DFT results

Compound & Space group & Case & Method & Remark & Calculated band gap [eV] & observed \\
\hline
Ge$_3$Pb$_8$C & P3m1 & - & HSE06 & - & 0.00 & - \\
InGaS$_3$ & P6$_1$ & -3% uniaxial strain along [0001] & HSE12s & - & 3.33 & unstrained InGaS3 (P61): band gap 2.73 eV (imaging spectroscopic ellipsometry) \\
Cr$_5$B$_3$ & I4/mcm & +2.25% shear strain between [001] and [100] & HSE06 & - & 0.00 & unstrained Cr5B3 (I4/mcm): band gap 0 eV (metallic, no gap) \\
InPS & C2/m & - & M08-SO & - & 3.73 & - \\
Sr$_2$LaMn$_2$O$_7$ & I4mm & spins alternating (100) planes & PBEsol & - & 0.00 & - \\
Mn3Si & Pm-3n & at 6 GPa & HSE06 & doubtful: the cell isn't fully relaxed & 0.00 & Mn3Si (Fm-3m) at ambient pressure: band gap 0 eV (metallic, no gap) \\
Zr$_2$Nb$_2$CN & P3m1 & - & PBEsol & - & 0.00 & - \\
beta-germanium nitride & P6$_3$/m & +3.6% shear strain between [1-100] and [11-20] & MS0 & - & 2.61 & - \\
GeSiO$_4$ & Fdd2 & +3% uniaxial strain along [001] & r2SCAN0 & - & 7.47 & - \\
TiVIr6 & P-6m2 & at 5 GPa & HSE06 & - & 0.00 & - \\
Pd$_3$In & Pm-3m & +0.8% uniaxial strain along [111] & HSE03 & - & 0.00 & - \\
C8H5ClN4 & P-1 & +1% biaxial strain in the (001) plane & HSE06+D3(BJ) & - & 4.00 & - \\
Zr4Ir2Co & R-3m & -2% biaxial strain in the (0001) plane & r2SCAN & - & 0.00 & - \\
iron antimonate (FeSbO$_4$) & I4$_1$md & - & r2SCAN & - & 1.19 & - \\
HfTiNbSn & P4mm & -1.6% biaxial strain in the (001) plane & TASK & - & 0.00 & - \\
RbCrSe$_2$ & R-3m & on the lattice of CsCrSe2 & HSE06 & - & 1.63 & - \\